Simulation summary

| compound | symmetry | system | functional | remark | result | measured |
|---|---|---|---|---|---|---|
| Bi3(TeO6)(BO3) | P63, #173 | - | vdW-DF3-opt2 | - | atomic volume 14.0 Å3/atom | volume 13.97 Å³/atom (293 K, diffraction) |
| potassium lutetium tungstate | C2/c, #15 | - | PBE+D3 | - | heat of formation -2.57 eV atom⁻¹ | - |
| FeB-type lanthanum monosilicide | - | - | HSE06+D3 | - | unit-cell edge length a 8.323 Å; length of lattice vector b 3.925 Å; lattice parameter c 5.947 Å | a = 8.38, b = 3.99, c = 6.02 Å (diffraction, on the paper's own axes) |
| disodium octaborate | P21/c, #14 | - | r2SCAN | - | atomic volume 10.4 Å3/atom | volume 10.47 Å³/atom (diffraction) |
| sodium antimonide (NaSb) | P21/c, #14 | - | BEEF-vdW | - | unit-cell edge length a 6.871 Å; length of lattice vector b 6.408 Å; lattice parameter c 12.633 Å; ∠(a, c) 117.22 degrees | a = 6.8, b = 6.34, c = 12.48 Å (experimental cell quoted from Crystal Structures 1, on the paper's own axes) |
| tolbachite (copper(II) chloride) | - | - | PBE | - | heat of formation -0.56 eV atom⁻¹ | formation enthalpy -220.1 kJ/mol (298 K) |
| yttrium iron boride (Y2Fe14B) | P42/mnm, #136 | - | BLYP | - | atomic volume 13.8 Å3/atom | volume 13.54 Å³/atom (diffraction) |
| Sm2Mn3Sb4S12 | C2/m, #12 | - | revTPSS | 4f moments left out | μ_spin(Mn) 4.09 μB | - |
| Heusler Rh2MnSn | - | - | B3LYP | - | atomic volume 16.0 Å3/atom | volume 15.27 Å³/atom (diffraction) |
| η-TiNi3 | - | - | HSE06 | - | unit-cell edge length a 5.037 Å; lattice parameter c 8.245 Å | a = 5.103, c = 8.272 Å (D0_24) |
| TiCoSn intermetallic | F-43m, #216 | - | BLYP | - | μ_spin(Ti) 0.24 μB; μ_spin(Co) 0.36 μB | - |
| Ti2AlC MAX phase | P63/mmc | - | RPBE | - | unit-cell edge length a 3.086 Å; lattice parameter c 13.845 Å | a = 3.04, c = 13.6 Å (powder, XRD) |
| Na2MnGe2Se6 | I4/mcm, #140 | at the r2SCAN+rVV10 geometry | r2SCAN0 | - | calculated band gap 3.25 eV | optical gap 1.93 eV (an indirect gap, at an unstated temperature, by UV-vis-NIR spectroscopy) |
| kesterite copper zinc germanium sulfide | - | - | vdW-DF2 | - | unit-cell edge length a 5.535 Å; lattice parameter c 10.958 Å | a = 5.342, c = 10.51 Å (X-ray diffraction) |
| cubic perovskite barium iridate | - | - | r2SCAN | - | unit-cell edge length a 4.026 Å | a = 4.101 Å (diffraction) |
| magnesium aluminate spinel | Fd-3m, #227 | - | rVV10 | - | C33 256 GPa; C44 141 GPa; C66 141 GPa | C44 157.58 GPa (spinel, single crystal, 298 K) |